Computed values

MgHfO3 (P4mm) was studied in LDA+U, where its calculated lowest direct bandgap equals 2.402 eV. AgI3 (R-3m) (at 1.5 GPa) was studied in CAM-B3LYP, where its calculated lowest direct bandgap equals 3.261 eV. HgTe (P3221) (under uniaxial strain of -1.2% in the [0001] direction) was studied in DFT-HSE06, where its calculated lowest direct bandgap equals 1.399 eV, its median optical transition energy E_med equals 3.670 eV, its E_strained − E_unstrained equals 0.404 meV per atom and its axial stress under uniaxial loading (tensile positive) equals -0.319 GPa. As measured, unstrained HgTe (F-43m) has a band gap of 0.0 eV (300 K). Within PBE0, ZnGaNO (Pca21) is found to have a calculated lowest direct bandgap of 3.323 eV and a median optical transition energy E_med of 10.34 eV. BaSrSbCl (R3m) was studied in PBEsol+D3(BJ), where its calculated lowest direct bandgap equals 0.922 eV. Hg2PbTe3 (Cmc21) was studied in r2SCANh, where its calculated lowest direct bandgap equals 1.809 eV. CH3Cl3Sn (Pnma) (shear strain of +1.2% between the [001] and [010] directions) was studied in rVV10, where its calculated lowest direct bandgap equals 3.248 eV. W2SO5 (P4mm) was studied in DFT-PBEsol (remark: doubtful: it relaxed to a cell whose proportions differ from the given one's by over 8%), where its calculated lowest direct bandgap equals 0.576 eV. Within DFT-r2SCAN, orthorhombic BaSi2 (Pnma) (+2.4% (100) biaxial strain) is found to have a calculated lowest direct bandgap of 1.081 eV. When BaSi2 (Pnma) is measured, the smallest direct gap is 1.39 eV (film, 500 nm, 295 K, direct absorption edge from photocurrent spectrum). Within DFT-HSE06, PbV2O6 (Pmma) (with the lattice vectors of PbNb2O6) is found to have a calculated lowest direct bandgap of 1.056 eV. In the lab, unstrained PbV2O6 (Pnma) shows a band gap of 2.6 eV. MgBeSi2As4 (I-4) (-3% biaxial strain in the (001) plane, other dimensions held) was studied in DFT-HSE06, where its calculated lowest direct bandgap equals 1.716 eV, its hole effective mass (harmonic mean over directions) equals 0.276 m_e, its E_strained − E_unstrained equals 21.50 meV per atom and its avg. in-plane stress (+ = tension) equals -5.751 GPa. SeO2 (P212121) was studied in HSE06+D3, where its calculated lowest direct bandgap equals 4.865 eV and its hole effective mass (harmonic mean over directions) equals 4.752 m_e. GaBP2 (P3m1) was studied in GW (G0W0 from r2SCAN), where its calculated lowest direct bandgap equals 1.371 eV. ordered MgSe0.125Te0.875 (Pmm2) was studied in HISS, where its calculated lowest direct bandgap equals 3.423 eV and its hole effective mass (harmonic mean over directions) equals 0.458 m_e. Sr2LaInTe4 (P2/m) was studied in DFT-PBEsol (remark: doubtful: the gap is so narrow that the bands may be crossed or inverted), where its calculated lowest direct bandgap equals 0.680 eV. Within DD-r2SCANH, C4H4O2 (P21) (at 2 GPa) is found to have a calculated lowest direct bandgap of 6.763 eV. Within HSE12, TiNBr (R-3m) (-0.75% (0001) biaxial strain) is found to have a calculated lowest direct bandgap of 2.625 eV. ordered NbBr3.5Cl0.5 (Cm) was studied in r2SCAN+rVV10, where its calculated lowest direct bandgap equals 1.085 eV. KIrSe2 (R-3m) (with the lattice vectors of KIrS2) was studied in evGW@r2SCAN, where its calculated lowest direct bandgap equals 2.201 eV. LaTlS2 (R-3m) (with the lattice vectors of ErTlS2) was studied in PBEsol+SOC, where its calculated lowest direct bandgap equals 1.505 eV. Within DD-r2SCANH+SOC, C8H4Br2O2 (C2/c) is found to have a calculated lowest direct bandgap of 6.285 eV. Within DFT-r2SCAN, Ba2SiS4 (Ama2) is found to have a calculated lowest direct bandgap of 3.707 eV. SrIn2O4 (Ama2) (+1.5% (001) biaxial strain) was studied in DFT-HSE06, where its calculated lowest direct bandgap equals 2.845 eV. Experimentally, unstrained SrIn2O4 (tunnel structure, Pnma) has a band gap of 3.6 eV. HfO2 (P42/nmc) (+1.6% uniaxial strain along [110]) was studied in HSE12, where its calculated lowest direct bandgap equals 6.819 eV. When unstrained HfO2 (phase not stated) is measured, the smallest direct gap is 5.9 eV. Within DFT-PBEsol, KZnAs (P63/mmc) is found to have a calculated lowest direct bandgap of 0.388 eV. Within DFT-HSE06, KInCl3 (R3) is found to have a calculated lowest direct bandgap of 3.625 eV and a hole effective mass (harmonic mean over directions) of 1.330 m_e. Within DFT-HSE06, wurtzite-stannite Cu2HgGeS4 is found to have a calculated lowest direct bandgap of 1.296 eV. Experimentally, it has a band gap of 1.6 eV (high-temperature orthorhombic). Within DSH, VPO5 (P4/nmm) (P4/nmm symmetry prior to optimization) is found to have a calculated lowest direct bandgap of 4.619 eV. Within DSH, C2H8N2 (P21/c) (at 4 GPa) is found to have a calculated lowest direct bandgap of 8.239 eV. InGa2AlP4 (P-42m) was studied in PBE0, where its calculated lowest direct bandgap equals 2.876 eV. CuPt-ordered GaP0.5As0.5 (at 2 GPa) was studied in GW (G0W0 from PBE), where its calculated lowest direct bandgap equals 1.948 eV. Measurements on GaP0.5As0.5 (alloy, F-43m) find a smallest direct gap of 2.04 eV (polycrystal, 1e+17 carriers per cm³, 300 K, electroreflectance). K3AsS4 (I-43m) was studied in DFT-PBEsol, where its calculated lowest direct bandgap equals 1.935 eV.